DFT results

diamond (carbon) by hybrid DFT (HSE06) => G_iso 563 GPa, polycrystalline Young's modulus E 1207 GPa, isotropic Poisson ratio ν 0.0723, elastic stiffness constant C11 1137 GPa, elastic stiffness constant C12 137 GPa, elastic stiffness constant C13 137 GPa; vs experiment: shear modulus = 535.7 GPa (diamond, 298 K, isotropic average), Young's modulus = 1200 GPa (diamond, natural diamond), Poisson's ratio = 0.07 (diamond, indenter), C11 = 1079 GPa (cubic, single crystal), C12 = 125 GPa (cubic, single crystal)
C15 GdAl2 by r²SCANh => G_iso 71.7 GPa, polycrystalline Young's modulus E 167 GPa, isotropic Poisson ratio ν 0.164, elastic stiffness constant C11 182 GPa, elastic stiffness constant C12 33.4 GPa, elastic stiffness constant C13 33.4 GPa; vs experiment: C11 = 169.3 GPa (4 K, measured elastic constants), C12 = 34.92 GPa (4 K, measured elastic constants)
perovskite YTiO3 (space group #62) by PBE+D3 => G_iso 82.1 GPa, polycrystalline Young's modulus E 216 GPa, isotropic Poisson ratio ν 0.313, elastic stiffness constant C11 324 GPa, elastic stiffness constant C12 144 GPa, elastic stiffness constant C13 161 GPa
zinc blende gallium(III) phosphide by DFT (PBE) => G_iso 51.3 GPa, polycrystalline Young's modulus E 126 GPa, isotropic Poisson ratio ν 0.227, elastic stiffness constant C11 125 GPa, elastic stiffness constant C12 52.5 GPa, elastic stiffness constant C13 52.5 GPa; vs experiment: shear modulus = 55.3 GPa (isotropic average of measured elastic constants), Young's modulus = 142 GPa, Poisson's ratio = 0.244 (isotropic average of measured elastic constants), C11 = 140.5 GPa (cubic), C12 = 62.53 GPa (single crystal, 300 K)